IrWO5 (Amm2) was studied in HSE, where its density of states within about 0.4 eV of the Fermi level equals 0.189 states/eV per atom.
Within r²SCAN, a (10-10)-oriented surface of AuZn5 intermetallic (P-62m) (4.1-Å-thick slab) is found to have a calculated band gap of 0.00 eV.
Within r2SCAN+SOC, C-site B (B(C)) in HfZrCN (I-4m2) (on 1 of 8 sublattice sites) (remark: doubtful: it includes the strain energy of another functional's geometry) is found to have a substitution energy of 0.89 eV.
Within N12, RhCo6Pt (P4/mmm) is found to have a net magnetic moment of 1.30 μB/atom.
ZrTaCSn(11-20) (P-3m1) (8.2-Å-thick slab) was studied in r2SCAN+D3(BJ), where its work function equals 3.76 eV.
ordered FrZn0.5Cd0.5Sb0.25As0.75 (Imm2) was studied in PET-MAD-S 1.6 (machine-learned potential), where its highest zone-centre vibration of the computed cell equals 231.3 cm⁻¹ and its energy of mixing from Fr2ZnCdAs2 and Fr2ZnCdSb2 in the P-6m2 structure equals 23.76 meV/atom.
Within r2SCAN+SOC, a (110)-oriented surface of Ca3Zn2Ge4 (calcium zinc germanide) (C2/m) (11.7-Å-thick slab) is found to have a density of states within about 0.2 eV of the Fermi level of 0.271 states/eV per atom.
Zr6SiGe5 (C2) was studied in PET-OMAD-S (machine-learned potential), where its bulk modulus equals 126 GPa.
ordered PbS0.2Te0.4Se0.4 (Imm2) was studied in r²SCAN, where its hole mass (harmonic mean over directions) equals 0.135 m_e.
Within GGA-PBEsol, LiNbO3-type MgSnO3(11-20) (7.9-Å-thick slab) is found to have a surface energy of 1.63 J/m2.
Sn-site vanadium in stannite Cu2HgSnSe4 (I-42m) (on 1 of 5 sublattice sites) was studied in HSE (remark: doubtful: it includes the strain energy of another functional's geometry), where its substitution energy equals -0.67 eV.
Within PET-OMat-S (machine-learned potential), Sn substituting for Mg (4-fold site) in Mg9Si5 (P63/m) (1 in 18) is found to have a substitution energy of 0.79 eV.
Within MACE-MPA-0 (machine-learned potential), PtNi2Cu3 intermetallic (R-3m) is found to have a volume of 12.2 Å³/atom.
Within HSE, InB4Sb5(100) (Imm2) (7.5-Å-thick slab) is found to have a calculated band gap of 0.98 eV.
In experiments on undoped MgGeO3 (Pbca), the optical gap is 5.68 eV (polycrystal, 295 K, diffuse reflectance). Mg-site Te (Te(Mg)) in ilmenite-type MgGeO3 (R-3) (on 1 of 8 sublattice sites) was studied in DD-r2SCANH, where its calculated widest gap near the Fermi level equals 3.808 eV and its calculated gap between filled and empty levels equals 3.808 eV.
A neutral vanadium-on-Ru antisite in V2MoRu intermetallic (P4/mmm) (relative to the pure elements, supercell of 32 atoms) was studied in DFT-LDA (remark: doubtful: it includes the strain energy of another functional's geometry), where its formation energy equals 0.21 eV.
YZnGeN3 (Cc) was studied in HSE, where its calculated widest gap near the Fermi level equals 3.593 eV and its calculated gap between filled and empty levels equals 3.593 eV.
Within r²SCAN, a (001)-oriented surface of foordite (SnNb2O6) (8.3-Å-thick slab) is found to have an ionization energy of 7.04 eV.
Zr2TiS3Se3 (Cm) was studied in rVV10, where its formation energy equals -1.40 eV/atom.
In3Al4P2As5 (Cm) was studied in HSE, where its calculated widest gap near the Fermi level equals 2.023 eV and its calculated gap between filled and empty levels equals 2.023 eV.
CuPtNi2Al4 intermetallic (C2/m) was studied in r²SCAN, where its density equals 7.894 g/cm³, its mean distance to the nearest neighbour equals 2.503 Å and its mean distance from Cu to its 8 nearest neighbours equals 2.529 Å.
Within BEEF-vdW, W-site Ti (Ti(W)) in WAl12 intermetallic (Im-3) (on 1 of 4 sublattice sites) (remark: doubtful: it includes the strain energy of another functional's geometry) is found to have a substitution energy of 0.26 eV.
Hf4TiCN4 (I4/m) was studied in TM, where its density of states within about 0.4 eV of the Fermi level equals 0.330 states/eV per atom.
ordered In0.75Al0.25As0.5Sb0.5 (Fmm2) was studied in r²SCAN, where its calculated widest gap near the Fermi level equals 0.267 eV and its calculated gap between filled and empty levels equals 0.267 eV.